DD-RSH-CAM run on triclinic SbI3Br2Cl6 [#2], pressurized to 6 GPa finished: calculated minimum direct band gap = 2.234 eV
r²SCAN run on monoclinic Nb2AlLuO8 [#8], lattice parameters set to LuGaNb2O8 values finished: calculated minimum direct band gap = 3.830 eV
DD-RSH-CAM run on trigonal TiLi2N2 [#164], uniaxial strain ε = +1.2% along [1-100] finished: calculated minimum direct band gap = 2.946 eV
evGW0@r2SCAN run on trigonal Ga2TeS [#164], shear strain of +2.25% between the [1-100] and [0001] directions finished: calculated minimum direct band gap = 1.850 eV
rev-vdW-DF2 run on hexagonal YRbS2 [#194] finished: calculated minimum direct band gap = 2.880 eV
LDA run on tetragonal InYOSe2 [#129] finished: calculated minimum direct band gap = 0.685 eV
r2SCAN+D3(BJ)-ATM run on monoclinic Sc2ZnSeS3 [#8] finished: calculated minimum direct band gap = 2.558 eV
HSE06 run on LaBiAl2O6 [Imm2], -3% uniaxial strain along [100] finished: calculated minimum direct band gap = 4.858 eV, energy difference ΔE with respect to the unstrained lattice = 10.15 meV per atom, tension-positive uniaxial stress = -10.16 GPa
HSE06 run on CsSrBiBr6 [P312], +1.6% biaxial strain in the (11-20) plane, other dimensions held finished: calculated minimum direct band gap = 4.528 eV
HSE06 run on ScVO4 [P2/c] finished: calculated minimum direct band gap = 3.516 eV [expt.: ScVO4 (I41/amd): optical gap = 3.49 eV (77 K, lowest band of the luminescence excitation spectrum)]
DD-RSH-CAM run on trigonal Zn4CdTe5 [#156], +2% (0001) biaxial strain, out-of-plane dimension fixed finished: calculated minimum direct band gap = 2.083 eV
mBEEF run on tetragonal AlCsO2 [#141] finished: calculated minimum direct band gap = 5.593 eV